crystal & space group & case & theory & V/N [Å^3/atom] & experiment \\
\hline
LiBeAs & P4/nmm & under biaxial strain of +1.5% in the (110) plane & DFT (PBE) & 14.7 & unstrained LiBeAs (P4/nmm): volume 14.57 Å³/atom (diffraction) \\
ScPS4 & I-4 & - & optB88-vdW & 23.3 & - \\
Sn$_{4}$CdS$_{3}$Te$_{2}$ & R3m & - & PET-OMat-S (machine-learned potential) & 27.3 & - \\
β-Si$_{3}$N$_{4}$ & - & under biaxial strain of +1% in the (11$\bar{2}$0) plane & GFN1-xTB (tight binding) & 11.5 & unstrained Si3N4 (P63/m): volume 10.39 Å³/atom (150 K, diffraction) \\